{"formula": "ZnNi2TiSr", "sg": "Amm2", "case": "+2% biaxial strain in the (001) plane", "xc": "r2SCAN", "mean atomic volume [A^3/atom]": 18.7}
{"formula": "V5B2Si T2 phase", "case": "+1% biaxial strain in the (001) plane", "xc": "r2SCAN", "mean atomic volume [A^3/atom]": 11.3, "measured": "unstrained V5B2Si (I4/mcm): volume = 11.38 Å³/atom (diffraction)"}
{"formula": "Sr2ZrTiO6", "sg": "P4/mmm", "case": "at 2 GPa", "xc": "r2SCAN", "mean atomic volume [A^3/atom]": 13.0}
{"formula": "PbSiP2", "sg": "P3m1", "xc": "PBE+D3(BJ)", "mean atomic volume [A^3/atom]": 25.4}
{"formula": "HfZr3O8", "sg": "Amm2", "xc": "MACE-MPA-0+D3(BJ) (machine-learned potential)", "mean atomic volume [A^3/atom]": 11.4}
{"formula": "Li7Ag2N3", "sg": "R-3m", "xc": "MACE-MPA-0+D3(BJ) (machine-learned potential)", "mean atomic volume [A^3/atom]": 11.3}
{"formula": "CdB2ZrO6", "sg": "R-3", "xc": "MACE-MPA-0 (machine-learned potential)", "mean atomic volume [A^3/atom]": 11.4}
{"formula": "BaIrAgIn2", "sg": "I4mm", "xc": "PBE", "mean atomic volume [A^3/atom]": 26.2}